First-principles data

PBE+D3(BJ) predicts that trigonal ordered InTe$_{0.25}$Se$_{0.25}$S$_{0.5}$ in P3m1, #156 (+1% biaxial strain in the (0001) plane) has a volume per atom of 29.7 Å3/atom.
revTPSS gives Hf3SnO8 in P-43m a volume per atom of 11.1 Å3/atom.
PBEsol gives orthorhombic Sn$_{2}$Co$_{2}$CuAg$_{3}$ in Amm2, #38 (+3% uniaxial strain along [100]) a volume per atom of 15.8 Å3/atom.
PET-OMat-S (machine-learned potential) gives rhombohedral ordered Hg$_{0.625}$Zn$_{0.375}$S$_{0.125}$Se$_{0.875}$ in R3m, #160 a volume per atom of 27.5 Å3/atom.
Experiment gives MoB2 (P6/mmm) a volume of 8.14 Å³/atom (diffraction). vdW-DF-cx predicts that AlB2-type MoB$_{2}$ has a volume per atom of 8.7 Å3/atom.
PBEsol predicts that Zn4TeSeS2 in Cm has a volume per atom of 22.0 Å3/atom.
PET-MAD-S 1.6+D3(BJ) (machine-learned potential) predicts that YAl2N3 in P-3m1 has a volume per atom of 10.2 Å3/atom.
PBE+U gives orthorhombic FeGd$_{3}$O$_{6}$ in Cmc2$_{1}$, #36 a volume per atom of 14.3 Å3/atom.
r2SCAN gives orthorhombic AlGa$_{2}$AsSb$_{2}$ in Imm2, #44 a volume per atom of 26.9 Å3/atom.
PET-OMAD-S+D3(BJ) (machine-learned potential) gives trigonal ordered Sb$_{2}$P$_{1.5}$As$_{1.5}$Al in P3m1, #156 (at 1 GPa) a volume per atom of 25.9 Å3/atom.
Experimentally, Ag (P63/mmc) has a volume of 17.81 Å³/atom (diffraction). SCAN predicts that 2H-Ag has a volume per atom of 17.1 Å3/atom.
r²SCAN+SOC gives hexagonal NbP in P-6m2, #187 a volume per atom of 16.0 Å3/atom.